Simulation summary

Task: estimate the r2SCAN+D3(BJ) result for C4H5N3O2 in P1, #1 (under 3 GPa pressure).
Answer: lattice parameter a 3.528 Å, cell parameter along the b axis 5.441 Å, c lattice constant 6.113 Å, calculated density 1.853 g/cc, mean nearest-neighbour distance 1.169 Å and min. N–1NN distance 1.231 Å
As measured, C4H5N3O2 (P1) has a = 3.898, b = 5.723, c = 6.267 Å (single crystal, 104.8 K, single-crystal X-ray diffraction, on the paper's own axes).

Q: What does DFT (r2SCAN) give for Ti3MoSi4C8 in R3m, #160?
A: The lattice parameter a is 3.163 Å, the c lattice constant is 64.72 Å, the calculated density is 3.981 g/cc, the mean nearest-neighbour distance is 1.934 Å, the min. Si–1NN distance is 1.881 Å and the maximum first-shell bond length around silicon is 1.952 Å.

Task: estimate the PBE+U result for LiEu2Ga7 in P-4m2, #115.
Answer: lattice parameter a 4.387 Å and c lattice constant 11.01 Å

Q: What does DFT (r2SCAN) give for TiPt8 in I4/mmm (-2% uniaxial strain along [110])?
A: The lattice parameter a is 8.305 Å, the c lattice constant is 3.951 Å, the calculated density is 19.61 g/cc, the mean nearest-neighbour distance is 2.714 Å, the min. Pt–1NN distance is 2.695 Å and the maximum first-shell bond length around platinum is 2.872 Å.
When unstrained TiPt8 (I4/mmm) is measured, a = 8.312, c = 3.897 Å (diffraction).

Q: What does DFT (PBEsol) give for Al5Ga3P4As4 in P1, #1 (uniaxial [100] strain of -4.5%)?
A: The lattice parameter a is 6.652 Å, the cell parameter along the b axis is 7.441 Å, the c lattice constant is 7.343 Å, the calculated density is 4.494 g/cc, the mean nearest-neighbour distance is 2.462 Å and the min. As–1NN distance is 2.511 Å.

Task: estimate the hybrid DFT (HSE06) result for Si5Ge4Sn in Imm2, #44 (under 2 GPa pressure).
Answer: lattice parameter a 3.950 Å, cell parameter along the b axis 3.954 Å, c lattice constant 28.02 Å, calculated density 4.171 g/cc, mean nearest-neighbour distance 2.402 Å and min. Ge–1NN distance 2.395 Å

Q: What does DFT (r2SCAN) give for Y4Co2Sn5 in C2/m, #12 (+0.5% (010) biaxial strain)?
A: The lattice parameter a is 13.88 Å, the cell parameter along the b axis is 4.407 Å, the c lattice constant is 10.63 Å, the calculated density is 6.909 g/cc, the mean nearest-neighbour distance is 2.753 Å and the min. Y–1NN distance is 3.040 Å.

Task: estimate the hybrid DFT (HSE06) result for HgCd3Se2Te2 in R3m (-2% biaxial strain in the (10-10) plane).
Answer: lattice parameter a 4.544 Å, c lattice constant 43.17 Å, calculated density 6.265 g/cc, mean nearest-neighbour distance 2.693 Å, min. Te–1NN distance 2.778 Å and maximum first-shell bond length around tellurium 2.819 Å